DFT results

Formula  Space group  Method  Remark  Result  experimental value
Gd$_2$HgO$_4$  C2/m  Boltzmann equation in r²SCAN  without scattering by spins  ratio of the best direction's lattice thermal conductivity to the worst's at 300 K by the Boltzmann equation in r2SCAN 1.50; lattice thermal conductivity in r2SCAN at 300 K in the worst direction 4.22 W/(m K); mean lattice thermal conductivity at 300 K by the Boltzmann equation in r2SCAN 5.36 W/(m K)  -
CdGaSbTe  R3m  Boltzmann equation in r²SCAN+rVV10  -  ratio of the best direction's lattice thermal conductivity to the worst's at 300 K by the Boltzmann equation in r2SCAN 1.26; lattice thermal conductivity in its worst direction at 300 K by the Boltzmann equation in r2SCAN 5.85 W/(m K); mean width of the phonons, as a share of their frequency, in r2SCAN with dispersion forces at 300 K 1.3 %; mean lattice thermal conductivity at 300 K by the Boltzmann equation in r2SCAN 6.87 W/(m K)  -
Ca$_5$O$_6$V  C2/m  Boltzmann equation in r²SCAN  without scattering by spins  ratio of the best direction's lattice thermal conductivity to the worst's at 300 K by the Boltzmann equation in r2SCAN 1.16; lattice thermal conductivity in its worst direction at 300 K by the Boltzmann equation in r2SCAN 16.04 W/(m K); mean lattice thermal conductivity in r2SCAN at 300 K 17.13 W/(m K)  -
Mg2ScCr3S8  R-3m  Boltzmann equation in r²SCAN+rVV10  without scattering by spins  ratio of the best direction's lattice thermal conductivity to the worst's at 300 K by the Boltzmann equation in r2SCAN 1.04; lattice thermal conductivity in its worst direction at 300 K by the Boltzmann equation in r2SCAN 15.20 W/(m K); mean lattice thermal conductivity in r2SCAN with dispersion forces at 300 K 15.38 W/(m K)  -
SSiTe  P2$_1$/c  Boltzmann equation in r²SCAN+rVV10  -  ratio of the best direction's lattice thermal conductivity to the worst's at 300 K by the Boltzmann equation in r2SCAN 4.06; lattice thermal conductivity in its worst direction at 300 K by the Boltzmann equation in r2SCAN 0.79 W/(m K); mean width of the phonons, as a share of their frequency, in r2SCAN with dispersion forces at 300 K 1.3 %; mean lattice thermal conductivity at 300 K by the Boltzmann equation in r2SCAN 1.91 W/(m K)  -
chalcopyrite CuGaS$_2$  -  Boltzmann equation in r²SCAN  -  ratio of the best direction's lattice thermal conductivity to the worst's at 300 K by the Boltzmann equation in r2SCAN 1.13; lattice thermal conductivity in its worst direction at 300 K by the Boltzmann equation in r2SCAN 10.66 W/(m K); mean width of the phonons, as a share of their frequency, in r2SCAN at 300 K 2.8 %; mean lattice thermal conductivity at 300 K by the Boltzmann equation in r2SCAN 11.11 W/(m K)  thermal conductivity 9.3 W/(m K) (295 K)
CaO$_6$Sr$_5$  C2/m  Boltzmann equation in r²SCAN  -  ratio of the best direction's lattice thermal conductivity to the worst's at 300 K by the Boltzmann equation in r2SCAN 1.16; lattice thermal conductivity in its worst direction at 300 K by the Boltzmann equation in r2SCAN 6.07 W/(m K); mean width of the phonons, as a share of their frequency, in r2SCAN at 300 K 3.0 %; mean lattice thermal conductivity at 300 K by the Boltzmann equation in r2SCAN 6.61 W/(m K)  -
La2GeS  I41/amd  Boltzmann equation in r²SCAN  without scattering by electrons; metallic, and in good metals electrons carry most of the heat; the lattice part leaves out scattering by electrons, so may be too high  ratio of the best direction's lattice thermal conductivity to the worst's at 300 K by the Boltzmann equation in r2SCAN 1.19; lattice thermal conductivity in its worst direction at 300 K by the Boltzmann equation in r2SCAN 8.75 W/(m K); mean lattice thermal conductivity in r2SCAN at 300 K 9.88 W/(m K)  -
ordered Hg$_{0.5}$Zn$_{0.5}$GeAs$_2$  I-4  Boltzmann equation in r²SCAN+rVV10  without scattering by electrons  ratio of the best direction's lattice thermal conductivity to the worst's at 300 K by the Boltzmann equation in r2SCAN 1.13; lattice thermal conductivity in its worst direction at 300 K by the Boltzmann equation in r2SCAN 4.31 W/(m K); mean lattice thermal conductivity in r2SCAN with dispersion forces at 300 K 4.68 W/(m K)  -
AgAsGa$_2$Se$_2$  I-4m2  Boltzmann equation in r²SCAN+rVV10  -  ratio of the best direction's lattice thermal conductivity to the worst's at 300 K by the Boltzmann equation in r2SCAN 3.07; lattice thermal conductivity in its worst direction at 300 K by the Boltzmann equation in r2SCAN 0.71 W/(m K); mean width of the phonons, as a share of their frequency, in r2SCAN with dispersion forces at 300 K 3.9 %; mean lattice thermal conductivity at 300 K by the Boltzmann equation in r2SCAN 1.70 W/(m K)  -
ordered Ge$_{0.5}$Si$_{0.5}$O$_2$  I-4  Boltzmann equation in r²SCAN  -  ratio of the best direction's lattice thermal conductivity to the worst's at 300 K by the Boltzmann equation in r2SCAN 1.47; lattice thermal conductivity in its worst direction at 300 K by the Boltzmann equation in r2SCAN 8.99 W/(m K); mean width of the phonons, as a share of their frequency, in r2SCAN at 300 K 1.7 %; mean lattice thermal conductivity at 300 K by the Boltzmann equation in r2SCAN 11.78 W/(m K)  -
HgCdTeSe  R3m  Boltzmann equation in r²SCAN+rVV10  without scattering by electrons  ratio of the best direction's lattice thermal conductivity to the worst's at 300 K by the Boltzmann equation in r2SCAN 1.46; lattice thermal conductivity in its worst direction at 300 K by the Boltzmann equation in r2SCAN 0.70 W/(m K); mean lattice thermal conductivity in r2SCAN with dispersion forces at 300 K 0.912 W/(m K)  -